DFT (r2SCAN) gives BeCd₂O₃ (Imm2, No. 44) a volume per atom of 12.3 Å^3/atom. DFT (r2SCAN) gives Ca₂Pd₃Au (R3̄m, No. 166) an ab-plane electron-phonon resistivity at 300 K of 14.71 micro-ohm cm, a phonon resistivity ρ_ph parallel to c at T = 300 K of 9.321 micro-ohm cm, an electron-phonon coupling constant λ of 0.177 and a mean free path l_e of conduction electrons at 300 K of 14.34 nm. hybrid DFT (HSE06) predicts that marcasite-type RuN₂ has a calculated band gap E_g of 0.00 eV. DFT (PBEsol) gives LaAuGa₂ (R3̄m, No. 166) ((0001) plane strained biaxially by -3%) a calculated band gap E_g of 0.00 eV. optB88-vdW gives YAu₂Mg₂ (I4/mmm, No. 139) an E_form of -0.65 eV per atom. DFT-LDA predicts that Hf₂Ge (I4/mcm, No. 140) (+3% shear deformation between [001] and [110]) has an average DOS within approximately ±0.2 eV of the Fermi level of 0.404 states/eV per atom. DFT (PBEsol) gives In₂Al₅As₄P₃ (R3m, No. 160) ((0001) in-plane biaxial strain of +1%, no out-of-plane cell relaxation) (remark: without LO-TO splitting) a highest Γ-point phonon frequency of 433 cm⁻¹. DFT (PBEsol) gives SnSi₄C (Imm2, No. 44) (under 8 GPa pressure) a volume per atom of 17.1 Å^3/atom. vdW-DF-cx predicts that 9R Cu has a volume per atom of 11.4 Å^3/atom. Experimentally, Cu (Fm-3m) has a volume of 11.79 Å³/atom (293 K, diffraction). r²SCAN+SOC predicts that Hf₂ZrTaSi₂ (Fmm2, No. 42) has an average DOS within approximately ±0.2 eV of the Fermi level of 0.400 states/eV per atom. DFT (r2SCAN) predicts that Mg₅AsP₇ (Cm, No. 8) has a crystallographic density D_x of 2.832 g/cm3, an average nearest-neighbor distance of 2.363 Å, a lattice parameter a of 6.472 Å, a b-axis lattice constant of 11.14 Å, a lattice constant c of 7.060 Å and a lattice angle β of the conventional cell of 107.8 deg. DFT-LDA gives P (R3̄m, No. 166) (under 6 GPa pressure) a lowest optical phonon frequency at Γ (imaginary shown as negative) of 103.2 cm⁻¹. PBEsol+DMFT predicts that Co₂Pt₂IrAl (P4mm, No. 99) has a calculated band gap E_g of 0.00 eV. DFT (r2SCAN) gives ordered Cs₀.₅K₀.₂₅Rb₀.₂₅CaSb (I4mm, No. 107) (-1.5% [100] uniaxial strain) a lowest optical phonon frequency at Γ (imaginary shown as negative) of 37.29 cm⁻¹, a one-third of the trace of the high-frequency dielectric tensor of 5.492 and a directionally averaged long-wavelength refractive index of 2.343. DFT (r2SCAN) predicts that InGa2B2As5 (Imm2) has a crystallographic density D_x of 5.489 g/cm3, an average nearest-neighbor distance of 2.232 Å, a lattice parameter a of 3.769 Å, a b-axis lattice constant of 18.81 Å, a lattice constant c of 5.552 Å and a mean bond length at the Ga site for 4-fold coordination of 2.436 Å. hybrid DFT (HSE06) gives FeNiAl₂ (P4/mmm, No. 123) (constrained to the FePdAl₂ lattice) an average DOS within approximately ±0.2 eV of the Fermi level of 0.248 states/eV per atom and a Fermi-surface average of v_F of 6.216 10⁵ m/s.